DFT results

Compound  Space group  System  Method  Remark  Calculated band-gap energy [eV]  experiment
Au2Ge3InMg3  No. 8  -  DFT-PBEsol  -  0.0  -
In2MgSr3  No. 123  -  vdW-DF-cx  -  0.0  -
HgTe3Zn2  No. 119  (100) face, 8.8 Å thick layer  HSE12  -  2.2  -
Au2CuMg3Y3  No. 189  (10-10) face, 19.6 Å thick layer  r²SCAN+SOC  -  0.0  -
OS2Sb2  No. 36  -  hybrid DFT (HSE06)  -  1.0  -
InIr2Ti  No. 123  (110) face, 10.5 Å thick layer  optB86b-vdW  -  0.0  -
Hf2RuTa  No. 123  (110) face, 6.8 Å thick layer  hybrid DFT (HSE06)  -  0.0  -
ordered Mg0.5Zn0.5S  No. 62  (100) face, 9.4 Å thick layer  mBEEF  -  2.9  -
Ti2Ni2Ga  P4/mbm  (100) surface, 10.0 Å film  HSE12s  -  0.0  -
La3Pt4Zn4  No. 71  -  BEEF-vdW  -  0.0  -
NiSeSi  No. 29  (010) face, 11.4 Å thick layer  HISS  -  0.7  -
LiUN2  I41/amd  (001) surface, 16.5 Å film  PBEsol+SOC  doubtful  0.0  -
Cu2Pd3W  No. 123  (110) face, 3.9 Å thick layer  PBEsol+DMFT  -  0.0  -
AgBa2O4  No. 139  (001) face, 19.3 Å thick layer  HSE12s  -  0.0  -
AsCa2H2PZn2  No. 8  -  evGW0@r²SCAN  -  2.0  -
GdCoSi3  I4mm  (100) surface, 8.1 Å film  BEEF-vdW  -  0.0  -
Ni3Sn2Zr2  No. 160  (11-20) face, 8.7 Å thick layer  DFT (r2SCAN)  -  0.0  -
CaIn2LaRh4  No. 187  (11-20) face, 11.3 Å thick layer  hybrid DFT (HSE06)  -  0.0  -
ordered In2S1.5Se1.5  No. 5  (100) face, 9.8 Å thick layer  HSEsol  -  1.5  -
Ge3Nb4Ti  No. 140  -  hybrid DFT (HSE06)  -  0.0  -
In5P2As3  C2  (100) surface, 9.5 Å film  DFT (r2SCAN)  -  1.0  In5P2As3 (alloy, F-43m): band gap = 0.79 eV (film, 77 K, photoluminescence)
CdSe  No. 59  (100) face, 10.8 Å thick layer  hybrid DFT (HSE06)  -  2.1  bulk CdSe (phase not stated): band gap = 1.7 eV (bulk macrocrystals)
Ag2CdSeSiTe3  No. 8  -  HISS+SOC  -  1.3  -
Fe5Ir  No. 123  (110) face, 7.9 Å thick layer  hybrid DFT (HSE06)  -  0.0  -
O6PbSnTi2  No. 107  -  GW (G0W0@HSE06)  -  3.0  -
CrPd2Au6  C2/m  (010) surface, 7.9 Å film  DFT-PBEsol  not the ground state  0.0  -
BRh3Sn  No. 140  -  r²SCAN+SOC  -  0.0  -
Al3CoLa3Si2  No. 189  (10-10) face, 6.1 Å thick layer  hybrid DFT (HSE06)  -  0.0  -
PtTe5  No. 10  (100) face, 10.2 Å thick layer  rVV10  -  0.0  -
CoFe2MnNi6  No. 11  -  DFT-PBEsol  -  0.0  -
HfNb2Ge  -  (001) film, about 8 Å thick (on the ordered crystal's own axes), with Ta for the outermost Nb  BEEF-vdW  -  0.0  -
AlCo2Si  -  thin film exposing the (110) face, approximately 8 Å thick, indexed in the unit cell of the ordered structure  hybrid DFT (HSE06)  -  0.0  -